{"compound": "GaAlAsSb", "space_group": "Pmm2, No. 25", "system": "-3% biaxial strain parallel to (001)", "method": "DFT-LDA", "remark": "without LO-TO splitting", "top zone-centre optical mode [cm^-1]": 369}
{"compound": "Co2Ni3Si10", "space_group": "Immm, No. 71", "system": "-1% biaxial strain parallel to (001)", "method": "DFT (PBEsol)", "DOS near E_F (about ±0.4 eV) [states/eV per atom]": 0.172, "strain energy per atom [meV atom⁻¹]": 2.939, "average in-plane stress (tensile positive) [GPa]": -3.621}
{"compound": "Ag", "measured": "longitudinal speed of sound = 3650 m/s (298 K), transverse speed of sound = 1610 m/s (298 K), Debye temperature = 216 K (290 K, from elastic constants)", "method": "EAM (force field)", "aggregate compressional wave velocity V_P [km s⁻¹]": 3.707, "aggregate shear-wave velocity V_S [km s⁻¹]": 1.688, "elastic-constant Debye temperature T_D [K]": 220.0}
{"compound": "In4SeS3", "space_group": "P1, No. 1", "system": "-0.75% biaxial strain parallel to (001)", "method": "PBE+D3(BJ)", "conduction-band effective mass [m_0]": 0.25}
{"compound": "Li2Br3", "space_group": "R-3c", "system": "at 6 GPa", "method": "DFT (PBEsol)", "volume [Å³ per atom]": 19.0}
{"compound": "CeLiBi", "space_group": "F-43m", "method": "PET-OMat-S (machine-learned potential)", "aggregate compressional wave velocity V_P [km s⁻¹]": 3.234, "aggregate shear-wave velocity V_S [km s⁻¹]": 1.734, "elastic-constant Debye temperature T_D [K]": 191.9}
{"compound": "α-Si3N4", "space_group": "P31c, No. 159", "measured": "optical gap = 5.6 eV (powder, diffuse reflectance edge)", "method": "GFN1-xTB (tight binding)", "theoretical band gap E_g [eV]": 4.79}
{"compound": "2H-CuGaO2", "space_group": "P63/mmc", "system": "-0.5% biaxial strain in the (0001) plane", "method": "DFT (PBE)", "lowest zone-centre optic mode frequency (negative when imaginary) [cm^-1]": 51.43}
{"compound": "InGaSe2", "space_group": "P3m1, No. 156", "method": "r²SCAN+rVV10", "remark": "doubtful: it includes the strain energy of another functional's geometry", "ΔE_f [eV/atom]": -0.64}
{"compound": "MnFeGa2", "space_group": "P4/mmm, No. 123", "method": "DFT (PBEsol)", "magnetization M [Bohr magnetons per atom]": 1.05}
{"compound": "BaSnF6", "space_group": "P2/m, No. 10", "method": "r2SCAN meta-GGA", "theoretical band gap E_g [eV]": 1.85}
{"compound": "Li2Pd", "space_group": "P6/mmm, No. 191", "measured": "volume = 14.02 Å³/atom (diffraction)", "method": "PET-OMat-S (machine-learned potential)", "volume [Å³ per atom]": 14.0}